First-principles data

formula & symmetry & system & functional & remark & result & measured \\
\hline
high quartz (SiO2) & - & at 4 GPa & PBE & - & volume 13.6 Å³ per atom & SiO2 (P6222) at ambient pressure: volume 13.23 Å³/atom (diffraction) \\
ordered Hf0.5Ti0.5 & Cm & - & r2SCAN & - & volume 19.9 Å³ per atom & - \\
ordered W0.5Mo0.5N & C2/m & +2.4% uniaxial strain along [010], other dimensions held & PBEsol & - & mean distance to the nearest neighbour 2.171 Å; shortest distance from W to its first shell of neighbours 2.164 Å; longest distance from W to its first shell of neighbours 2.193 Å & - \\
NaCl-type LaSb & - & at 1 GPa & PBE & doubtful & density of states within about 0.2 eV of the Fermi level 0.141 states/eV per atom & - \\
SnGe7 & P3m1 & - & PBEsol & without LO-TO splitting & top optical phonon 276 cm⁻¹ & Ge0.875Sn0.125 (alloy, diamond cubic, biaxially strained, Fd-3m): highest zone-centre phonon 291.1 cm⁻¹ (film, 300 K, Raman spectroscopy) \\
Au2 Co1 Sn1 & Fm-3m & - & r2SCAN & - & density of states within about 0.2 eV of the Fermi level 0.501 states/eV per atom; mean Fermi velocity 5.266 10⁵ m/s; spin polarisation near the Fermi level -49.91 %; largest spin moment on one atom 2.082 μB & - \\
S2 Se2 Sn1 V1 & P3m1 & +2% biaxial strain in the (0001) plane & PBE+D3(BJ) & - & net moment 0.17 μB per atom & - \\
HfVN2 & P4/mmm & - & PBE & not the ground state & energy of formation -1.32 eV per atom & - \\
O7 Sc3 Ta1 & C2221 & +2% biaxial strain in the (001) plane & PBE & - & energy relative to the unstrained cell 7.014 meV/atom; mean in-plane stress, positive in tension 4.878 GPa & - \\
TiCoCuAl & Pmm2 & - & r2SCAN & - & volume 13.0 Å³ per atom & - \\
Ge2 Pb1 Si1 & P3m1 & - & PBE & - & volume 27.1 Å³ per atom & - \\
ordered Al1.5Ga0.5O3 & R3 & - & PBEsol & - & lattice constant a 4.831 Å; lattice constant c 13.12 Å; density 4.635 g/cm³; mean distance to the nearest neighbour 1.873 Å & - \\